First-principles data

[LDA] K2Na2OBr2 (I4/mmm): electron effective mass = 0.34 m_e
[revPBE] SnSi2CGe2 (P3m1): formation energy = 0.27 eV/atom
[PET-MAD-S 1.6 (machine-learned potential)] CuAuSn intermetallic (I4/mmm), -1.5% equibiaxial strain in (110): volume = 18.0 Å³/atom
[GFN1-xTB (tight binding)] Pb4SnSe5 (I4/mmm), +1.6% uniaxial strain along [001]: volume = 25.6 Å³/atom
[rVV10] HgGeSe2 (P-6m2): volume = 32.4 Å³/atom
[GGA-PBE] potassium yttrium sulfide (KYS2) (R-3m), +3% equibiaxial strain in (0001): volume = 27.3 Å³/atom [experimental value: unstrained KYS2 (R-3m): volume 25.54 Å³/atom (293 K, diffraction)]
[LDA] boron nitride (Fm-3m): theoretical band gap = 1.56 eV [experimental value: BN (hexagonal, P63/mmc): band gap 6.4 eV (approximate)]
[GFN1-xTB (tight binding)] wurtzite beryllium telluride, -1.2% equibiaxial strain in (0001): volume = 21.0 Å³/atom
[PBE+D3(BJ)] WSeTe (P6_3mc), +2% axial strain along [11-20] at fixed cross-section: mean distance to the nearest neighbour = 2.602 Å, shortest distance from Se to its first shell of neighbours = 2.545 Å, longest distance from Se to its first shell of neighbours = 2.557 Å
[LDA] cadmium zinc tin oxide (CdZnSn2O6) (R3): electron effective mass = 0.16 m_e
[GGA-PBEsol] zinc-blende HgSe (F-43m), +1.5% biaxial strain in the (001) plane (remark: without LO-TO splitting): highest zone-center phonon = 124 cm-1 [experimental value: unstrained HgSe (F-43m): highest zone-centre phonon 133 cm⁻¹ (90 K, Raman scattering)]
[r²SCAN] alumotantite (aluminum orthotantalate): volume = 10.0 Å³/atom [experimental value: volume 10.06 Å³/atom (diffraction)]
[GGA-PBE] GeSi13 (R3m): volume = 20.6 Å³/atom
[GGA-PBEsol] Nb7V (P2/m): volume = 17.0 Å³/atom
[GGA-PBE] MoSi3C4 (Cm): lattice constant a = 20.83 Å, lattice constant b = 3.151 Å, lattice constant c = 5.524 Å, density = 4.227 g/cm³, mean distance to the nearest neighbour = 1.910 Å, β of the conventional cell = 98.44 °
[PBEsol+D3(BJ)] hexagonal indium mononitride (remark: doubtful): shear modulus (Hill average) = 45.81 GPa, Young's modulus (Hill average) = 123.0 GPa, elastic constant C11 = 197.9 GPa, elastic constant C12 = 106.7 GPa, elastic constant C13 = 91.40 GPa, elastic constant C33 = 199.4 GPa [experimental value: C12 104 GPa (298 K); InN (P63mc): C11 225 GPa (film, grazing-incidence inelastic x-ray scattering), C13 108 GPa (film, grazing-incidence inelastic x-ray scattering), C33 265 GPa (film, grazing-incidence inelastic x-ray scattering)]